{"compound": "Mn2VO4", "space_group": "Cm", "method": "r²SCAN+U", "net spin moment [μB/atom]": 0.9}
{"compound": "tetragonal NaTlTe2", "space_group": "I-42d", "method": "r²SCAN+rVV10", "average volume per atom [Å³ per atom]": 39}
{"compound": "orthorhombic HgIBr", "space_group": "Pnma", "method": "rev-vdW-DF2", "net spin moment [μB/atom]": 0.0}
{"compound": "cubic Li4MnH6", "space_group": "Im-3m", "method": "r2SCAN", "crystallographic density Dx [g cm⁻³]": 1.48, "formation energy with respect to competing phases [meV atom⁻¹]": 43, "E_coh [eV per atom]": 2.46}
{"compound": "tetragonal Tl2AuSbSe4", "space_group": "I-42m", "method": "r²SCAN+rVV10", "crystallographic density Dx [g cm⁻³]": 7.91, "formation energy with respect to competing phases [meV atom⁻¹]": 120, "E_coh [eV per atom]": 2.96}
{"compound": "monoclinic KNaAu2O4", "space_group": "P2/m", "method": "r²SCAN+rVV10", "bulk modulus [GPa]": 68}
{"compound": "monoclinic RbCr3As3", "space_group": "P2_1/m", "method": "r²SCAN+rVV10", "maximum local magnetic moment [μ_B]": 2.57, "saturation magnetization [T]": 0.17, "magnitude of the spin polarisation P at the Fermi energy [%]": 70, "energy gain of the FM state over the most stable alternative spin configuration [meV per magnetic atom]": -149}
{"compound": "orthorhombic Li10Tl2S7", "space_group": "Pmm2", "method": "r²SCAN+rVV10", "ΔEf [eV per atom]": -1.2}
{"compound": "LuAuSn", "space_group": "F-43m", "experimental value": "volume 23.58 Å³/atom (diffraction)", "method": "r²SCAN+rVV10", "average volume per atom [Å³ per atom]": 24}
{"compound": "hexagonal LiGaGe", "space_group": "P6_3mc", "method": "PBE", "net spin moment [μB/atom]": 0.0}
{"compound": "tetragonal NaMnO2", "space_group": "P4/mmm", "experimental value": "NaMnO2 (C2/m): volume 10.70 Å³/atom (diffraction)", "method": "r²SCAN+U", "average volume per atom [Å³ per atom]": 11}
{"compound": "monoclinic Rb2KAgF6", "space_group": "P2_1/c", "method": "r2SCAN", "average volume per atom [Å³ per atom]": 18}
{"compound": "Y2GeI2", "space_group": "R-3m", "method": "rev-vdW-DF2", "net spin moment [μB/atom]": 0.0}
{"compound": "rhombohedral AgSbF6", "space_group": "R-3", "method": "r²SCAN+rVV10", "ΔEf [eV per atom]": -2.2}
{"compound": "orthorhombic FeOF", "space_group": "Pmmn", "method": "r²SCAN+rVV10", "ΔEf [eV per atom]": -2.1}
{"compound": "orthoferrite YbFeO3", "experimental value": "density 8.35 g/cm³ (orthorhombic)", "method": "r²SCAN+U", "crystallographic density Dx [g cm⁻³]": 8.33, "formation energy with respect to competing phases [meV atom⁻¹]": 16}
{"compound": "W2Mo2N3F9", "space_group": "P1", "method": "r²SCAN+U", "maximum local magnetic moment [μ_B]": 1.36, "saturation magnetization [T]": 0.00, "energy gain of the FM state over the most stable alternative spin configuration [meV per magnetic atom]": -8}
{"compound": "trigonal TlAu3S2", "space_group": "P-3m1", "method": "r2SCAN", "crystallographic density Dx [g cm⁻³]": 9.12, "formation energy with respect to competing phases [meV atom⁻¹]": 74, "E_coh [eV per atom]": 3.23}
{"compound": "orthorhombic BaZnF4", "space_group": "Cmc2_1", "method": "PBE", "crystallographic density Dx [g cm⁻³]": 4.92, "formation energy with respect to competing phases [meV atom⁻¹]": -7, "E_coh [eV per atom]": 4.37}
{"compound": "orthorhombic GdMnFe", "space_group": "Imma", "method": "r2SCAN", "net spin moment [μB/atom]": 0.7}
{"compound": "monoclinic KNa4BiO5", "space_group": "C2/m", "method": "r²SCAN+rVV10", "average volume per atom [Å³ per atom]": 15}
{"compound": "tetragonal Li5OCl3", "space_group": "P4/mmm", "method": "r2SCAN", "ΔEf [eV per atom]": -2.0}
{"compound": "cubic AlAcO3", "space_group": "Pm-3m", "method": "r2SCAN", "crystallographic density Dx [g cm⁻³]": 8.70, "formation energy with respect to competing phases [meV atom⁻¹]": -112, "E_coh [eV per atom]": 6.72}
{"compound": "rhombohedral YSn2IF6", "space_group": "R-3m", "method": "HSE06", "calculated VBM–CBM gap [eV]": 3.4}